Computed values

| crystal | symmetry | case | theory | remark | result | measured |
|---|---|---|---|---|---|---|
| PbSnTi<sub>2</sub>O<sub>6</sub> | P4/mmm | - | DFT (PBE) | - | lowest optical phonon at the zone centre (negative if imaginary) -188.2 cm⁻¹ | - |
| ordered Sn<sub>0.2</sub>Si<sub>0.8</sub>C | P3m1 | - | DFT-LDA | - | electron effective mass 0.33 m_e | - |
| Hf<sub>6</sub>WGa<sub>2</sub> | P-62m | - | PET-OMat-S (machine-learned potential) | - | lowest optical phonon at the zone centre (negative if imaginary) 54.52 cm⁻¹ | - |
| Nb<sub>3</sub>MoCo<sub>12</sub> | P4/mmm | +2% biaxial strain in the (001) plane, other dimensions held | DFT (PBE) | doubtful | energy relative to the unstrained cell 14.77 meV/atom | - |
| CoNi2B3 | Amm2 | +2% biaxial strain in the (001) plane | DFT (PBE) | - | lattice constant a 9.143 Å; lattice constant b 2.989 Å; lattice constant c 7.190 Å; density 7.056 g/cm³; mean distance to the nearest neighbour 1.936 Å; shortest distance from Co to its first shell of neighbours 2.081 Å | - |
| Ag<sub>3</sub>In<sub>3</sub>Bi<sub>2</sub> | Pm | at 4.5 GPa | r2SCAN meta-GGA | - | volume 23 Å³/atom | - |
| ordered In<sub>0.75</sub>Ga<sub>0.25</sub>P | Cm | - | vdW-DF | - | theoretical band gap 0.7 eV | In0.75Ga0.25P (P63mc): band gap 1.6 eV (nanostructure, 10 K, photoluminescence assigned to band-to-band emission) |
| PbSi<sub>4</sub>CGe<sub>4</sub> | R3m | at 6 GPa | PBE+rVV10L | - | volume 19 Å³/atom | - |
| Y<sub>2</sub>AlSi<sub>2</sub> | Immm | +1.5% uniaxial strain along [010] | DFT (PBEsol) | - | density of states within about 0.2 eV of the Fermi level 0.492 states/eV per atom; energy relative to the unstrained cell 1.151 meV/atom; uniaxial stress, positive in tension 1.067 GPa | - |
| ordered Ti<sub>0.75</sub>Zr<sub>0.25</sub>Si<sub>2</sub> | Cm | - | DFT (PBE) | - | volume 15 Å³/atom | - |
| zeta-Nb<sub>2</sub>O<sub>5</sub> | - | -1.5% uniaxial strain along [100], other dimensions held | DFT (PBEsol) | - | electron effective mass 1.26 m_e | unstrained Nb2O5 (phase not stated): electron mass 3 m_e (density-of-states) |
| LaLuAl<sub>2</sub>O<sub>6</sub> | I-42m | - | r2SCAN meta-GGA | - | hole mass (harmonic mean over directions) 1.068 m_e | - |
| ScTaO4 | Cmmm | -2% biaxial strain in the (100) plane | DFT (PBEsol) | - | volume 11 Å³/atom | - |
| CrNbCN | R3m | - | r2SCAN meta-GGA | - | largest spin moment on one atom 2.434 μB | - |
| RuIn3 | P42/mnm | - | r2SCAN meta-GGA | - | formation energy -0.2 eV/atom | - |
| Pb<sub>2</sub>TiHfO<sub>6</sub> | P4/mmm | at 8 GPa | LDA+U | - | hole mass (harmonic mean over directions) 0.413 m_e | - |
| BaCaSn2O6 | P4/mmm | - | r2SCAN meta-GGA | - | theoretical band gap 2.0 eV | - |
| FeMn<sub>2</sub>CSi | P4/mmm | - | PET-OMat-S (machine-learned potential) | - | bulk modulus 219 GPa | - |
| PbZn4S5 | I-4m2 | - | MACE-MPA-0 (machine-learned potential) | - | formation energy -0.7 eV/atom | - |
| alpha-Al<sub>2</sub>O<sub>3</sub> | R-3c | at 9 GPa | DFT (PBEsol) | - | volume 8 Å³/atom | Al2O3 (R-3c) at ambient pressure: volume 8.50 Å³/atom (diffraction) |
| Li3Ag3Cl5Br | P3m1 | - | DFT (PBEsol) | - | lattice constant a 3.714 Å; lattice constant c 18.87 Å; density 4.432 g/cm³; mean distance to the nearest neighbour 2.640 Å | - |
| Cu<sub>2</sub>NiI<sub>6</sub>O<sub>18</sub> | P-1 | - | PBE+U | - | formation energy -0.8 eV/atom | - |
| ordered Sn<sub>0.5</sub>Si<sub>0.5</sub>O<sub>2</sub> | Cmmm | +0.5% biaxial strain in the (010) plane | r²SCAN+rVV10 | - | theoretical band gap 2.9 eV | - |
| Zr<sub>2</sub>BiAs<sub>3</sub>S<sub>12</sub> | Pm | - | r2SCAN meta-GGA | - | density 3.142 g/cm³; mean distance to the nearest neighbour 2.288 Å; lattice constant a 7.290 Å; lattice constant b 9.464 Å; lattice constant c 7.831 Å; β of the conventional cell 101.7 ° | - |
| ordered VSe<sub>1.5</sub>Te<sub>0.5</sub> | - | two-dimensional (2D) nanosheet, -1.2% biaxial strain in its plane | r2SCAN meta-GGA | - | largest spin moment on one atom 1.180 μB | - |
| GaAlO3 | R3c | +1.2% biaxial strain in the (0001) plane | DFT (PBEsol) | - | energy relative to the unstrained cell 3.901 meV/atom; mean in-plane stress, positive in tension 5.977 GPa | - |
| Cr<sub>5</sub>PtNi<sub>4</sub> | P4/mmm | - | SevenNet-0 (machine-learned potential) | - | elastic constant C44 105.0 GPa; Poisson's ratio (Hill average) 0.367; longitudinal speed of sound in a polycrystal 5.916 km/s; transverse speed of sound in a polycrystal 2.708 km/s; elastic Debye temperature 398.6 K | - |
| Mg<sub>5</sub>HgS<sub>3</sub>Te<sub>3</sub> | P3m1 | - | r2SCAN meta-GGA | - | electron effective mass 0.23 m_e | - |
| spinel Y<sub>2</sub>CdS<sub>4</sub> | Fd-3m | -3% biaxial strain in the (001) plane | r2SCAN meta-GGA | - | volume 25 Å³/atom | - |
| InSe | - | sheet | r2SCAN meta-GGA | without LO-TO splitting | highest zone-center phonon 228 cm-1 | - |
| LuRhCo | Imma | +1.5% biaxial strain in the (001) plane | DFT (PBEsol) | - | lattice constant a 4.946 Å; lattice constant b 5.338 Å; lattice constant c 7.042 Å; density 12.03 g/cm³; mean distance to the nearest neighbour 2.628 Å; shortest distance from Rh to its first shell of neighbours 2.532 Å | - |
| CuGaSSe | Pmm2 | +1% biaxial strain in the (001) plane | PET-OMAD-S+D3(BJ) (machine-learned potential) | - | volume 19 Å³/atom | - |